trigonal WSSe [P3m1, #156] (+1.5% biaxial strain in the (0001) plane) was studied in rev-vdW-DF2, where its atomic volume equals 20 Å3/atom.
chalcopyrite silver gallium disulfide [I4̄2d, #122] was studied in vdW-DF3-opt2, where its atomic volume equals 22 Å3/atom. Measurements on it find a volume of 21.30 Å³/atom (diffraction).
trigonal BaPbAu₂As₂ [P3̄m1, #164] (-0.8% biaxial strain in the (11-20) plane) was studied in PET-OMAD-S (machine-learned potential), where its atomic volume equals 25 Å3/atom.
Within GGA-PBEsol, tetragonal Y₄Rh₂Co₂BC [I4/mmm, #139] (-1% uniaxial strain along [001]) is found to have an atomic volume of 17 Å3/atom.
Mo2Ag3Co3 [Amm2] (-1.5% uniaxial strain along [010]) was studied in PET-OMat-S (machine-learned potential), where its atomic volume equals 15 Å3/atom.
Within GFN1-xTB (tight binding), trigonal NbW₃S₇Se [P3m1, #156] is found to have an atomic volume of 17 Å3/atom.
trigonal CdHgSSe [P3m1, #156] (-0.8% biaxial strain in the (0001) plane) was studied in Stillinger-Weber (force field), where its atomic volume equals 26 Å3/atom.
Within r²SCAN, tetragonal MgZnSiAl₂ [I4mm, #107] (+3% uniaxial strain along [110]) is found to have an atomic volume of 18 Å3/atom.
trigonal Ta₂TiSi₂C₅ [P3m1, #156] (P3m1 order with 10% unlike pairs) was studied in PET-OMAD-S (machine-learned potential), where its atomic volume equals 12 Å3/atom.
orthorhombic NbRuCoAl [Pmmm, #47] was studied in PET-OMat-S (machine-learned potential), where its atomic volume equals 14 Å3/atom.
Within rMS-RPBEl, trigonal BaPb₂Te₃ [P3̄m1, #164] (+0.5% biaxial strain in the (0001) plane) is found to have an atomic volume of 38 Å3/atom.
Within SCAN+rVV10, Fe3Al [Fm-3m] (+2% biaxial strain in the (111) plane) (remark: doubtful) is found to have an atomic volume of 12 Å3/atom.
cubic Mn₆FeInO₂ [Fm3̄m, #225] (-2.4% biaxial strain in the (001) plane) was studied in r²SCAN, where its atomic volume equals 13 Å3/atom.
Within GGA-PBEsol, orthorhombic Lu₃In₅ [Cmmm, #65] is found to have an atomic volume of 24 Å3/atom.
Within PET-MAD-S 1.6 (machine-learned potential), tetragonal Ba₂MgHgAs₄ [I4̄m2, #119] is found to have an atomic volume of 27 Å3/atom.
trigonal Hf₂ZrSe₅Te [P3m1, #156] was studied in rev-vdW-DF2, where its atomic volume equals 26 Å3/atom.
monoclinic PbH₄ [C2/c, #15] was studied in PET-MAD-S 1.6+D3(BJ) (machine-learned potential), where its atomic volume equals 16 Å3/atom.
Within MACE-MPA-0 (machine-learned potential), Ca2RuAg3O6 [C2/m] is found to have an atomic volume of 15 Å3/atom.
cubic K₂CaPbI₆ [Fm3̄m, #225] was studied in SCAN, where its atomic volume equals 48 Å3/atom.
cubic Hf₃GaC [Pm3̄m, #221] was studied in MS-B86bl, where its atomic volume equals 17 Å3/atom.
orthorhombic Ti₅Cu₆Al [Immm, #71] (-0.8% biaxial strain in the (010) plane) was studied in EAM (force field) (remark: doubtful: it relaxed to a cell whose proportions differ from the given one's by over 8%), where its atomic volume equals 15 Å3/atom.
Within GGA-PBEsol, cubic cadmium(II) selenide [F4̄3m, #216] (+2.4% biaxial strain in the (110) plane) is found to have an atomic volume of 29 Å3/atom. Experiment gives unstrained CdSe (P63mc) a volume of 28.05 Å³/atom (diffraction).
tetragonal ZrAg₃ [P4/nmm, #129] was studied in GGA-PBEsol, where its atomic volume equals 18 Å3/atom.
Within PET-OMat-S (machine-learned potential), hexagonal SrNiPdSi [P6̄m2, #187] is found to have an atomic volume of 20 Å3/atom.